DFT results

Crystal, Space group, Case, Method, Remark, Result, observed
rhombohedral ScIn2GaO6, R3, -1% biaxial strain in the (0001) plane, LDA, -, cell volume per atom 11.3 A^3/atom, -
orthorhombic PbZrO3 (PZO), Pnma, +3% uniaxial strain along [010], PBE, doubtful, hole eff. mass (directional harmonic avg.) 0.894 m_e, -
rhombohedral BaTiO3, R3m, "+3% biaxial strain in the (0001) plane, other dimensions held", GW (G₀W₀@LDA), -, calculated direct band gap 5.127 eV, "unstrained BaTiO3 (tetragonal, P4mm): smallest direct gap = 3.13 eV (single crystal, 298 K, from k^2 extrapolation, optical absorption edge)"
hexagonal Ti3Co3Ge2Si, P-6, -0.75% biaxial strain in the (10-10) plane, WC, -, calculated band gap Eg 0.00 eV, -
trigonal Ga6AsN5, P31m, -, GFN1-xTB (tight binding), -, K0 85 GPa, -
FeCo3, Pm-3m, -, PBEsol, doubtful, mean carrier speed at the Fermi energy 3.070 10⁵ m/s, -
orthorhombic HfWB2, Amm2, -, PBEsol, -, cell volume per atom 11.2 A^3/atom, -
body-centered cubic silicon, Im-3m, -, LDA, -, cell volume per atom 14.2 A^3/atom, "Si (Fd-3m): volume = 20.02 Å³/atom (300 K, diffraction)"
cubic Rb2NaSbCl6, Fm-3m, -, r2SCAN, -, cell volume per atom 30.2 A^3/atom, -
Au2FeVF7, Imma, -, r2SCAN, -, total magnetic moment per atom 0.56 Bohr magnetons per atom, -
monoclinic Ag4PdCuSn2, Pm, +0.75% biaxial strain in the (001) plane, vdW-DF-C09, -, calculated band gap Eg 0.00 eV, -
cubic Na2AuSn, F-43m, -, PET-MAD-S 1.6 (machine-learned potential), without LO-TO splitting, highest Γ-point phonon frequency 207 cm-1, -
tetragonal NbAs (niobium arsenide), I41md, -, PBEsol, -, cell volume per atom 17.1 A^3/atom, volume = 17.39 Å³/atom (diffraction)
tetragonal K2ZrWSe6, P4/mmm, -, PBE, -, electronic DOS in a window of about ±0.2 eV centered on the Fermi energy 0.464 states/eV per atom, -
hexagonal TbMn6Sn4Ge2, P6/mmm, -, PBE, -, cell volume per atom 16.6 A^3/atom, -
Cu2O, Pn-3m, -, r2SCAN, -, lattice parameter a 4.257 Å; D_calc 6.161 g/cm^3; nearest-neighbor distance averaged over all atoms 1.843 Å, "a = 4.26 Å (cubic), density = 6 g/cm³ (cubic)"
CsAgP2S6, Imm2, -, PBEsol, -, enthalpy of formation -0.39 eV per atom, -
MgCdSn2O6, Pmn21, -0.75% biaxial strain in the (001) plane, MACE-MPA-0 (machine-learned potential), -, "strain energy Es 1.225 meV atom⁻¹; average in-plane normal stress (+ tensile, − compressive) -2.217 GPa", -
Lu2Co2In, P4/mbm, -, PBE, -, cell volume per atom 18.9 A^3/atom, -
orthorhombic FeIrNi2, Pmm2, at 3 GPa, PBE, -, cell volume per atom 12.0 A^3/atom, -
Ti2Nb2CN3, I4/mmm, +2.4% shear strain between [110] and [001], LDA, -, electronic DOS in a window of about ±0.2 eV centered on the Fermi energy 0.407 states/eV per atom; strain energy Es 2.860 meV atom⁻¹; τ_shear 3.803 GPa, -
orthorhombic HAlO2, Pnma, on the lattice of HGaO2, PBE, -, hole eff. mass (directional harmonic avg.) 3.373 m_e, -
orthorhombic CuInAl, Amm2, -, PBE, -, cell volume per atom 17.7 A^3/atom, -
tetragonal CsScCl4, P42/nmc, -1% biaxial strain in the (001) plane, PBEsol, -, hole eff. mass (directional harmonic avg.) 1.960 m_e, -
monoclinic MgNiO2, C2/m, -, r²SCAN+rVV10, not the ground state, total magnetic moment per atom 0.00 Bohr magnetons per atom, -
trigonal Mo2SeS3, P3m1, +1.6% biaxial strain in the (0001) plane, GLLB-SC, -, hole eff. mass (directional harmonic avg.) 0.824 m_e, -
ZnCNi3, Pm-3m, -, MACE-MPA-0 (machine-learned potential), -, lowest zone-centre optic mode frequency (negative when imaginary) 106.6 cm-1, -
perovskite strontium ferrate(IV), -, -, PW91, -, electronic DOS in a window of about ±0.2 eV centered on the Fermi energy 0.209 states/eV per atom; spin polarization near EF -25.13 %; largest local spin magnetic moment μ_spin 2.823 μB, "ordered moment = 2.7 μB (cubic perovskite, for Fe, 77 K, stoichiometric, helical order)"
sinoite (disilicon dinitride oxide), -, +2% biaxial strain in the (001) plane, PBEsol, -, "average in-plane normal stress (+ tensile, − compressive) 7.043 GPa", -
monoclinic hafnia, -, -, PBEsol, -, cell volume per atom 11.3 A^3/atom, volume = 11.53 Å³/atom (diffraction)
chalcopyrite zinc tin arsenide, I-42d, at 6 GPa, PBE, -, cell volume per atom 24.0 A^3/atom, ZnSnAs2 (I-42d) at ambient pressure: volume = 25.04 Å³/atom (diffraction)
anatase titanium dioxide, I41/amd, -1.2% biaxial strain in the (001) plane, GFN1-xTB (tight binding), -, "strain energy Es 2.005 meV atom⁻¹; average in-plane normal stress (+ tensile, − compressive) -2.615 GPa", -